| Compound | Symmetry | Case | Theory | Remark | Result | measured |
|---|---|---|---|---|---|---|
| PtZn3 | Pm-3m | Co substituting for Pt, 1 in 8 | r²SCAN+rVV10 | - | density of states within about 0.4 eV of the Fermi energy 0.336 states/eV per atom | - |
| LaCu4Ga | F-43m | - | AM05 | - | theoretical energy gap between occupied and unoccupied states 0.000 eV | - |
| WSi2C3 | Imm2 | - | HSE06 | - | theoretical band gap 0.00 eV | - |
| tetragonal ordered Sr0.5Ca2.5Zn2(110) slab | P4/mmm, #123 | 7.8 Å thick film | HSE06 | - | density of states within about 0.2 eV of the Fermi energy 0.716 states/eV per atom | - |
| rhombohedral WPt5 | R32, #155 | - | EAM (force field) | - | atomic volume 15.7 Å3/atom | - |
| monoclinic ordered Zr0.5Ti1.5VC3 | C2/m, #12 | Pb on the vanadium site (Pb(V)), 1 in every 6 substituted | TM | - | density of states within about 0.4 eV of the Fermi energy 0.325 states/eV per atom | - |
| monoclinic K2PbSeTe | P21/m, #11 | - | TASK | doubtful | average electron effective mass 0.51 mₑ | - |
| triclinic Zr2TiMoC4 | P-1, #2 | - | r2SCAN | - | a-axis length 3.196 Å; lattice parameter b 5.532 Å; c-axis lattice parameter 5.535 Å | - |
| In5GaN6 | Cm | - | r²SCAN+D4 | - | ΔHf -0.22 eV per atom | - |
| Sc2Pt5Zn | - | (100) film, about 8 Å thick (on the ordered crystal's own axes), with Rh for the outermost Pt | HSE06 | - | theoretical band gap 0.00 eV | - |
| CsLi2Sb | Pmmn | - | PET-MAD-S 1.6 (machine-learned potential) | - | atomic volume 32.1 Å3/atom | - |
| monoclinic FePd2Pt2 | Cm, #8 | - | MACE-MPA-0 (machine-learned potential) | - | shear sound speed (polycrystalline) 2.215 km s⁻¹; θD from elastic constants 300.6 K | - |
| cubic ScAuAgGa | F-43m, #216 | - | r²SCAN+SOC | doubtful: it includes the strain energy of another functional's geometry | ΔHf -0.51 eV per atom | - |
| stannite Cu2ZnGeS4 | I-42m | P substituting for Zn, 1 in 4 | r2SCAN | - | a-axis length 5.332 Å; c-axis lattice parameter 10.61 Å; average of the 4 shortest interatomic distances from the doping site 2.418 Å; change in cell volume per atom 1.740 % | - |
| orthorhombic NbCo5(100) slab | Cmmm, #65 | 5.3 Å thick film | PBEsol | - | vacuum work function 4.62 eV | - |
| tetragonal ordered Mg0.5Cd0.5S0.5Te0.5 | P4/mmm, #123 | - | r2SCAN | - | density of states within about 0.4 eV of the Fermi energy 0.105 states/eV per atom | - |
| tetragonal Al2BP2As(100) slab | I-4m2, #119 | 5.5 Å thick film | optB86b-vdW | doubtful | vacuum work function 5.28 eV | - |
| orthorhombic WVS4 | Pmma, #51 | - | rev-vdW-DF2 | - | atomic volume 17.5 Å3/atom | - |
| antiperovskite La3AlN | Pm-3m, #221 | Ga on the Al site (Ga(Al)), 1 in every 8 substituted | HSE06 | - | ΔE_sub -0.31 eV | - |
| KN2O2SF5 | P21/m | H substituting for O (2-fold site), 1 in 8 | LC-ωPBE | - | theoretical max. energy gap near EF 8.113 eV; theoretical energy gap between occupied and unoccupied states 8.113 eV; total magnetization of the cell 1 μ_B; highest spin magnetic moment among all atomic sites 0.494 μ_B | - |
| rhombohedral In3Al2N2P3(11-20) slab | R3m, #160 | 7.6 Å thick film | HSE06 | doubtful: the run may have ended in a false, metastable or unconverged electronic or spin state | theoretical direct gap Eg,dir 1.568 eV | - |
| monoclinic ordered In0.5Ga1.5SbBi | C2, #5 | - | PBEsol | - | density of states within about 0.4 eV of the Fermi energy 0.073 states/eV per atom; energy relative to the composition-weighted average of In2SbBi and Ga2SbBi in their I-42d forms 5.684 meV atom⁻¹ | - |
| orthorhombic ordered Hg0.5Zn0.5Se(100) slab | Pna21, #33 | 7.2 Å thick film | r2SCAN | - | surface energy 0.24 J m-2 | - |
| orthorhombic W13Cr3 | Amm2, #38 | Ti on the W site (Ti(W)) (site 2 of 7), 1 in every 26 substituted | r2SCAN | - | a-axis length 6.240 Å; lattice parameter b 8.788 Å; c-axis lattice parameter 8.833 Å; average of the 14 shortest interatomic distances from the doping site 2.877 Å; change in cell volume per atom -0.124 % | - |
| trigonal Ga2Al4N3P3 | P3m1, #156 | neutral Ga-site vacancy (V(Ga)) (3-fold site), 48-atom supercell, referenced to the pure elements | PBEsol | doubtful | ΔEf 4.50 eV | - |
| rhombohedral Pd2NiSn4 | R-3m, #166 | - | PBEsol | - | ΔHf -0.40 eV per atom | - |
| monoclinic GdBiSO2 | Cm, #8 | - | LC-ωPBE | - | magnetic moment per atom 1.40 μB per atom | - |
| Cd3Zn5Se4Te4 | Cm | In substituting for Cd (site 1 of 3), 1 in 9 | PBEsol | - | theoretical energy gap between occupied and unoccupied states 0.000 eV | - |
| monoclinic Y2Rh2In | C2/m, #12 | Sc on the Y site (Sc(Y)), 1 in every 12 substituted | r2SCAN | - | density of states within about 0.4 eV of the Fermi energy 0.603 states/eV per atom | - |
| monoclinic PtSbAs(001) slab | P21/c, #14 | 9.4 Å thick film | HISS | - | theoretical band gap 0.00 eV | - |
| chalcopyrite ZnSnP2 | - | - | HSE06 | - | theoretical max. energy gap near EF 1.686 eV; theoretical energy gap between occupied and unoccupied states 1.686 eV | band gap 1.6 eV (chalcopyrite) |
| orthorhombic Ti4AgCu3Al4 | Amm2, #38 | neutral Cu-site vacancy (V(Cu)) (site 2 of 2), 36-atom supercell, referenced to the pure elements | vdW-DF | doubtful: it includes the strain energy of another functional's geometry | ΔEf 1.07 eV | - |